Computed values

* Ba3CaAg4Se2Te2F4 (I4mm), +0.8% biaxial strain in the (001) plane: SCAN+rVV10 calculated electronic band gap 1.5 eV
* NaAcPb2S4 (F222): r2SCAN calculated electronic band gap 1.5 eV
* Ti2VSe6 (C2/m): HSE06 calculated electronic band gap 0.0 eV
* Ag8CuSn3 (P3m1): M06-SX calculated electronic band gap 0.0 eV
* MnC18N5H16O4 (P-1), +3% uniaxial strain along [001]: GW (G0W0@r2SCAN) calculated electronic band gap 3.4 eV
* ScZn3AlO6 (R3m), at 1.5 GPa: GW (G0W0@r2SCAN) calculated electronic band gap 4.2 eV
* Hf3NbCN3 (Amm2), -1.5% biaxial strain in the (001) plane, other dimensions held: HSE06 calculated electronic band gap 0.0 eV
* ScGe2 (Cmcm), -0.8% biaxial strain in the (001) plane: PBEsol calculated electronic band gap 0.0 eV; vs expt.: unstrained ScGe2 (Cmcm): band gap 0 eV (a metal, no gap)
* CaPtN (P42/mmc), on the lattice of BaPtN: LAK calculated electronic band gap 0.0 eV
* Ga5NPAs3 (Cm): PBEsol calculated electronic band gap 0.0 eV
* NaBaCoH6 (F-43m), +3.38% shear strain between [110] and [001]: rSCAN calculated electronic band gap 2.4 eV
* BaSrNiSbO6 (F-43m), -2% biaxial strain in the (001) plane: PBEsol+DMFT calculated electronic band gap 0.0 eV
* Mg2Zn3Se2O3 (P1): CAM-B3LYP calculated electronic band gap 4.9 eV
* Ba5Bi4 (Cmce), at 0.5 GPa: HSE06 calculated electronic band gap 0.5 eV
* CrMoFe2As4 (Pm): vdW-DF2 calculated electronic band gap 0.0 eV
* Zr5Tl (Cmmm), +2.4% biaxial strain in the (010) plane: r2SCAN calculated electronic band gap 0.0 eV